Calculations on Ti5Al3 (space group Cmmm) with hybrid DFT (HSE06) yield a density of states within about 0.2 eV of the Fermi level of 0.576 states/eV per atom.
When unstrained GaS (P63/mmc) is measured, the volume is 21.57 Å³/atom (diffraction). Calculations on beta-GaS ([11-20] axis strained uniaxially by -1.5%) with rev-vdW-DF2 yield a volume of 21.5 Å³ per atom.
With DD-r2SCANH, we obtain for CS2 (space group No. 64) (under 1 GPa) a calculated smallest direct gap of 5.035 eV.
With DFT (r2SCAN), we obtain for ordered PbHg3Se2Te1.5S0.5 (space group No. 42) (constrained to the Pb2Cd6Se4Te3S lattice) a mean electron mass of 0.22 electron masses.
Calculations on Fe2AuPdNi4 (space group No. 123) with DFT (PBEsol) yield an elastic constant C44 of 128.3 GPa, a Poisson's ratio (Hill average) of 0.310, a longitudinal speed of sound in a polycrystal of 5.429 km/s, a transverse speed of sound in a polycrystal of 2.848 km/s and an elastic Debye temperature of 413.1 K.
Calculations on RbTlCu2H4 (space group No. 216) with r2SCAN-L yield a mean electron mass of 0.41 electron masses.
With DFT (PBEsol), we obtain for Hf3Ir4Si4 (space group Immm) a volume of 15.4 Å³ per atom.
With PET-OMat-S+D3(BJ) (machine-learned potential), we obtain for KPF6 (space group No. 148) (under +5.4% shear between [0001] and [11-20]) an energy relative to the unstrained cell of 0.972 meV/atom and a shear stress of 0.444 GPa.
Calculations on ordered InAl0.5Ga0.5Se3 (space group No. 1) ([001] axis strained uniaxially by +1.5%) with DFT (r2SCAN) yield an energy relative to the unstrained cell of 0.975 meV/atom and a uniaxial stress, positive in tension of 0.809 GPa.
With HSE06+D3, we obtain for C2N2O6Se2 (space group No. 15) (constrained to the C2N2O6S2 lattice) a mean distance to the nearest neighbour of 1.435 Å and a mean distance from the Se site to its 2 nearest neighbours of 1.585 Å.
Calculations on ZrNi4Sb (space group No. 216) with DFT (r2SCAN) yield a calculated band gap of 0.00 eV.
Calculations on SrCo4P3 (space group No. 123) with DFT (r2SCAN) yield a volume of 14.2 Å³ per atom.
Calculations on ordered Hf0.5Ti0.5NiCuIn (space group No. 82) with DFT (PBEsol) yield an energy of formation of -0.19 eV per atom.
Calculations on ordered Cd0.5Zn0.5SnO2 (space group No. 44) with GW (G₀W₀@HSE06) yield a calculated smallest direct gap of 2.327 eV.
Calculations on Co2Cu3Ni3 (space group No. 6) with DFT (PBEsol) yield an energy of formation of 0.07 eV per atom.
Calculations on K2UO4 (space group No. 65) with r2SCAN+D4 yield a mean electronic relative permittivity of 2.785 and a long-wavelength refractive index (mean over directions) of 1.669.
With DFT (r2SCAN), we obtain for Sr2HFBr2 (space group P-4m2) a volume of 21.9 Å³ per atom.
With hybrid DFT (HSE06), we obtain for Pb4HgS5 (space group No. 139) a calculated smallest direct gap of 1.299 eV.
Calculations on ScAuAl (space group P-62c) with hybrid DFT (HSE06) yield a density of states within about 0.4 eV of the Fermi level of 0.340 states/eV per atom.
With DFT (PBEsol), we obtain for GdYSb2 (space group No. 166) a density of 7.003 g/cm³, a mean distance to the nearest neighbour of 3.070 Å, a lattice constant a of 4.346 Å, a lattice constant c of 21.29 Å and a mean distance from the Sb site to its 6 nearest neighbours of 3.073 Å.
With HISS, we obtain for FeCoSi (space group No. 62) a net moment of 1.27 μB per atom.
Calculations on Mg2SeS (space group P-4m2) (-3% uniaxial strain along [100]) with DFT (PBEsol) yield a mean electron mass of 0.23 electron masses.
Calculations on BaOsGeO6 (space group No. 149) (under +2.4% shear between [1-100] and [11-20]) with DFT (PBEsol) yield an energy relative to the unstrained cell of 1.270 meV/atom and a shear stress of 1.190 GPa.
Calculations on Ba2MgS3 (space group No. 164) with hybrid DFT (HSE06) yield a calculated smallest direct gap of 3.442 eV and a hole mass (harmonic mean over directions) of 0.548 m_e.
Calculations on KSrHgSb (space group No. 215) with DFT (LDA) (remark: doubtful) yield a mean electron mass of 0.34 electron masses.
Calculations on Ti2Co3Ir (space group No. 166) (under +3.38% shear between [11-20] and [0001]) with TM yield a density of states within about 0.2 eV of the Fermi level of 1.398 states/eV per atom.
With hybrid DFT (HSE06), we obtain for MgVN2 (space group No. 166) (spin-paired calculation) (remark: doubtful: it includes the strain energy of another functional's geometry) an energy relative to the ferromagnetic start of 374.8 meV per V atom.
Calculations on B2O3-I (initialized in the P3121 phase) with SCAN yield a calculated smallest direct gap of 7.552 eV.
Calculations on VFe2Al (space group No. 225) ((001)-plane biaxial strain: -0.5%) with DFT (LDA) yield a volume of 10.8 Å³ per atom.
Calculations on Sr2NiPt3Si4 (space group No. 115) with AM05 yield a density of states within about 0.2 eV of the Fermi level of 0.479 states/eV per atom.
Calculations on ordered W0.5Mo0.5P1.25As0.75 (space group No. 8) with MS1 yield a density of states within about 0.4 eV of the Fermi level of 0.198 states/eV per atom.
Calculations on Zr2CuAl (space group No. 123) with DFT (r2SCAN) yield a volume of 18.0 Å³ per atom.